PBEsol predicts that K<sub>2</sub>Ti<sub>4</sub>O<sub>9</sub> [C2/m] (ε_[010] = +1.2%, uniaxial) has a reciprocal of the direction-averaged inverse hole effective mass of 4.526 m_e, a strain-induced change in total energy of 1.037 meV/atom and a tension-positive uniaxial stress of 2.102 GPa.

r2SCAN+SOC gives RePd5 [Cmmm] (+1.2% biaxial strain in the (001) plane) a density of states N(E) averaged over approximately E<sub>F</sub> ± 0.2 eV of 0.844 states/eV per atom, a strain-induced change in total energy of 3.434 meV/atom and a mean in-plane stress σ<sub>∥</sub> (positive = tensile) of 3.028 GPa.

HSE06 predicts that LuTe [P-6m2] has a density of states N(E) averaged over approximately E<sub>F</sub> ± 0.2 eV of 0.684 states/eV per atom.

MACE-MPA-0 (machine-learned potential) predicts that In<sub>4</sub>GeS<sub>3</sub> [I4/mmm] has a volume per atom of 22.6 Å³/atom.

PET-OMat-S (machine-learned potential) gives Cs<sub>3</sub>SO<sub>4</sub>H [P-43m] a volume per atom of 24.7 Å³/atom.

PBEsol predicts that RuRh<sub>4</sub>Ni<sub>5</sub> [P3m1] (ε<sub>biax</sub> = +2.25% in the (0001) plane) has a volume per atom of 12.5 Å³/atom.

r²SCAN predicts that ordered AgIn<sub>0.5</sub>Ga<sub>0.5</sub>S<sub>2</sub> [I-42m] has a volume per atom of 22.9 Å³/atom.

r²SCAN predicts that Pb2SiC [R3m] (at 0.5 GPa) has a volume per atom of 21.6 Å³/atom.

LDA predicts that NbRhCoCu [F-43m] has a volume per atom of 12.9 Å³/atom.

r²SCAN gives Mn2Se3 [P21/m] a volumetric mass density of 5.400 g/cm³, an average nearest-neighbor distance ⟨d<sub>NN</sub>⟩ of 2.538 Å, a cell length a of 6.473 Å, a cell parameter along the b axis of 3.734 Å, a length of lattice vector c of 9.046 Å and a conventional-cell β of 102.7 deg.

PBEsol predicts that Rb<sub>4</sub>HfSe<sub>4</sub> [I-42m] (ε<sub>biax</sub> = +2.25% in the (001) plane) has a strain-induced change in total energy of 2.946 meV/atom and a mean in-plane stress σ<sub>∥</sub> (positive = tensile) of 0.536 GPa.

r²SCAN gives CdZrSi<sub>2</sub>O<sub>7</sub> [C2] a calculated band-gap energy of 4.29 eV.

HSE06 predicts that VNi<sub>2</sub>Se<sub>6</sub> [C2/m] (constrained to the VNi<sub>2</sub>Te<sub>6</sub> lattice) has a largest single-site spin moment (m<sub>max</sub>) of 1.963 Bohr magnetons.

PBEsol gives W<sub>2</sub>TiSi<sub>2</sub>C<sub>5</sub> [P3m1] a volume per atom of 11.8 Å³/atom.

GW (G0W0@r2SCAN) predicts that GaBr2 [C2/m] (at 6 GPa) has a threshold energy for strong absorption (10 per micrometer) of 4.895 eV, a power reflection coefficient at 589 nm of 13.00 %, a RI at 589 nm of 2.128, an optical constant k at λ = 589 nm of 0.000, a RI at 193 nm of 2.510 and an optical constant k at λ = 193 nm of 0.988.

HSE06 gives Cs<sub>2</sub>AuBi [Cmcm] a volume per atom of 45.4 Å³/atom.

PET-OMat-S (machine-learned potential) gives YNi<sub>2</sub>O<sub>6</sub> [P-31m] a Hill-averaged shear modulus G<sub>H</sub> of 58.64 GPa, a polycrystalline Young's modulus (Hill) of 155.9 GPa, a single-crystal elastic constant C11 of 233.9 GPa, a single-crystal elastic constant C12 of 117.6 GPa, a single-crystal elastic constant C13 of 118.7 GPa and a single-crystal elastic constant C33 of 195.6 GPa.

PBEsol predicts that BaSrZn2Sn2 [P-3m1] (-0.8% biaxial strain in the (0001) plane) has a volume per atom of 28.6 Å³/atom.

As measured, Mn3Ge (P63/mmc) has an ordered moment of 2.5 μB (for Mn, roughly, at 100 K, by neutron diffraction, on a powder). r2SCAN+SOC gives Mn<sub>3</sub>Ge [P6<sub>3</sub>/mmc] (at 16 GPa) a density of states N(E) averaged over approximately E<sub>F</sub> ± 0.2 eV of 0.593 states/eV per atom, a largest single-site spin moment (m<sub>max</sub>) of 1.723 Bohr magnetons and a largest orbital moment magnitude on any atom of 0.013 Bohr magnetons.

PET-MAD-S 1.6 (machine-learned potential) predicts that CoAuCuBi3 [P-3m1] (at 1.5 GPa) has a volume per atom of 21.4 Å³/atom.

r2SCAN+D3(BJ) gives SiSSe [P2<sub>1</sub>/c] (remark: doubtful) an average electron effective mass of 0.63 m_e.

PBEsol predicts that monoclinic AlNbO<sub>4</sub> (ε_[010] = -0.8%, uniaxial) has a volume per atom of 11.7 Å³/atom.

LDA predicts that rocksaline MgWN<sub>2</sub> ((0001) plane strained biaxially by +2%, remaining dimensions unchanged) has an average electron effective mass of 0.44 m_e.

BEEF-vdW predicts that In<sub>2</sub>Al<sub>2</sub>B<sub>3</sub>N<sub>7</sub> [Imm2] has a calculated minimum direct band gap of 1.683 eV.

PET-OMat-S (machine-learned potential) predicts that Y3Ag4Al2 [C2/m] has an E<sub>f</sub> of -0.38 eV per atom.

When TaN (P6/mmm) is measured, the volume is 11.31 Å³/atom (diffraction). LAK gives δ-TaN [Fm-3m] a volume per atom of 10.9 Å³/atom.

MACE-MPA-0+D3(BJ) (machine-learned potential) predicts that Ag<sub>2</sub>HgSiOTe<sub>3</sub> [Cm] (remark: without LO-TO splitting) has a highest optical phonon frequency at Γ of 836 cm⁻¹.

r2SCAN+D3(BJ) predicts that Ti<sub>2</sub>HfMoC<sub>4</sub> [C2/m] has an E<sub>f</sub> of -0.83 eV per atom.

PET-OMAD-S (machine-learned potential) gives GaVS<sub>4</sub> [Pnc2] a Hill-averaged shear modulus G<sub>H</sub> of 36.82 GPa, a polycrystalline Young's modulus (Hill) of 94.99 GPa, a Poisson's ratio (Voigt–Reuss–Hill average) of 0.290, a polycrystalline longitudinal sound velocity of 5.560 km s⁻¹, a polycrystalline transverse sound velocity of 3.023 km s⁻¹ and a θ<sub>D</sub> from the mean sound velocity of 389.7 K.

r2SCAN+rVV10 predicts that HfMoSe4 [P-3m1] has a B<sub>0</sub> of 39 GPa.

Experimentally, SrTiO3 (Pm-3m) has a volume of 11.91 Å³/atom (diffraction). LDA predicts that SrTiO3 [Amm2] (remark: doubtful) has a volume per atom of 11.5 Å³/atom.

HSE12s gives W<sub>3</sub>FeS<sub>4</sub> [P-1] a calculated band-gap energy of 1.10 eV.